Computed values

compound, space group, system, lab value, method, remark, energy of formation [eV/atom]
Sc4In3Ge, "Pmm2, no. 25", -, -, MACE-MPA-0 (machine-learned potential), -, -0.43
InAl2PSb2, "Cm, no. 8", -, -, DFT-PBEsol, -, -0.18
BaSi4O9, "C2, no. 5", -, -, DFT (r2SCAN), -, -3.05
Mn5Ni6Si, "Immm, no. 71", -, -, BEEF-vdW, doubtful: it includes the strain energy of another functional's geometry, -0.17
Mn2Mo, "P63/mmc, no. 194", -, -, DFT-PBEsol, -, -0.12
RuRh8, I4/mmm, -, -, MS2, doubtful: it includes the strain energy of another functional's geometry, 0.00
nitinol, "P4/nmm, no. 129", -, "TiNi (CsCl type, Pm-3m): formation enthalpy = -15.9 kcal/mol (298 K)", PET-OMat-S (machine-learned potential), -, -0.33
dimanganese nitride, "P63/mmc, no. 194", -, -, RPA@r2SCAN, -, -0.28
Fe3TlGe2, "P6/mmm, no. 191", -, -, rMS-RPBEl, not the ground state; doubtful: it includes the strain energy of another functional's geometry, 0.01
KBiSSe, "R3m, no. 160", "ordered, space group R3m, 50% unlike pairs", -, PET-OMAD-S+D3(BJ) (machine-learned potential), -, -0.88
RhNi3Ag4, "R3m, no. 160", -, -, DFT (r2SCAN), doubtful, 0.25
Yb4P2O, "I4/mmm, no. 139", -, -, r2SCAN+D4, doubtful: it includes the strain energy of another functional's geometry, -2.21
ZnCuSi2O6, "R3, no. 146", -, -, rMS-RPBEl, doubtful: it includes the strain energy of another functional's geometry, -1.75
Hg2InBi5, Cm, -, -, PET-OMat-S (machine-learned potential), doubtful: it relaxed to a cell whose proportions differ from the given one's by over 8%, 0.09
Ag3Al5, "Cm, no. 8", -, -, hybrid DFT (HSE06), -, -0.03
ZrNb2Ti3Ge2Si, Amm2, -, -, DFT (r2SCAN), -, -0.74
Sb3Ga4P6As, "R3m, no. 160", -, -, vdW-DF3-opt1, doubtful: it includes the strain energy of another functional's geometry, 0.00
SrCu3Ge4O12, "Im-3, no. 204", -, -, DFT (LDA), doubtful: it includes the strain energy of another functional's geometry, -1.74
CIN, "Pmmn, no. 59", -, CIN (R3m): formation enthalpy = 166.1 kJ/mol (298.15 K), DFT (LDA), doubtful: it includes the strain energy of another functional's geometry, 0.47
Rb2K2AgAuP2, "Pm, no. 6", -, -, DFT-PBEsol, -, -0.39
Nb3VC3, R3m, -, -, MACE-MPA-0 (machine-learned potential), -, -0.52
HfTiNi2Cu2In2, I-4, -, -, DFT (LDA), doubtful: it includes the strain energy of another functional's geometry, -0.15
TiNi3, "R-3m, no. 166", -, "TiNi3 (P63/mmc): formation enthalpy = -168.8 kJ/mol (298 K, direct synthesis calorimetry)", DFT (r2SCAN), -, -0.47
TiW2Cu, P4mm, -, -, hybrid DFT (HSE06), doubtful: it includes the strain energy of another functional's geometry, 0.16